[rev-vdW-DF2] Rh₃CuNi₄ (space group P4/mmm): density of states within about 0.2 eV of the Fermi energy = 1.680 states/eV per atom, spin polarization near the Fermi level = -2.63 %, highest spin magnetic moment among all atomic sites = 0.103 μB
[MACE-MPA-0+D3(BJ) (machine-learned potential)] Ge₃Ga₃Sb₃SeS₂ (space group P31m), under uniaxial strain of -2% in the [112̄0] direction: strain energy per atom = 1.193 meV/atom, applied uniaxial stress (σ > 0 for tension) = -0.715 GPa
[DFT (PBEsol)] Hg₂CuSbS₄ (space group I4̄2m) (remark: doubtful: the cell is unstable against strain in DFT): elastic constant C11 = 77.08 GPa, elastic constant C12 = 60.89 GPa, elastic constant C13 = 57.06 GPa, elastic constant C33 = 66.08 GPa, elastic constant C44 = -5.20 GPa
[DFT (PBEsol)] TiRhCuGa (space group F-43m) (remark: without LO-TO splitting): top zone-centre optical mode = 242 cm^-1
[hybrid DFT (HSE06)] Sr2BaGa (space group P4mm): heat of formation = -0.19 eV per atom
[MACE-MPA-0 (machine-learned potential)] VMo (space group Imma): Voigt–Reuss–Hill shear modulus = 81.62 GPa, VRH-averaged elastic modulus E = 222.0 GPa, Poisson's ratio νH in the Hill approximation = 0.360, polycrystalline longitudinal sound velocity = 6.696 km/s, transverse sound velocity vt of the polycrystalline aggregate = 3.133 km/s, Debye temperature ΘD from the average sound velocity = 429.0 K
[EAM (force field)] W₅Mo₄ (space group I4/mmm), under 5 GPa: lowest optical-branch frequency at the BZ center (negative for an imaginary mode) = 115.1 cm^-1
[hybrid DFT (HSE06)] rhombohedral lanthanum orthoferrite, (0001)-plane biaxial strain: +1.2%: highest spin magnetic moment among all atomic sites = 4.197 μB [experimental value: unstrained LaFeO3 (orthorhombic perovskite, Pnma): ordered moment = 4.6 μB (for Fe)]
[hybrid DFT (HSE06)] RaAuSeF (space group P4/nmm): calculated direct band gap = 1.082 eV, hole effective mass (harmonic mean over directions) = 0.525 m₀
[DFT (PBEsol)] SrAgZn (space group P4/nmm), at the lattice parameters of SrPtZn: ρ0λ along c = 26.57 10⁻¹⁶ Ω m²
[DFT (PBEsol)] 2H-carborundum, +3% shear deformation between [11̄00] and [0001] (remark: without LO-TO splitting): top zone-centre optical mode = 826 cm^-1 [experimental value: unstrained SiC (3C (zinc blende), F-43m): highest zone-centre phonon = 797.5 cm⁻¹ (292 K, FTIR reflectance)]
[DFT (r2SCAN)] HfPbO4 (space group I41/a): highest Gamma-point phonon wavenumber of the calculated cell = 675.2 cm^-1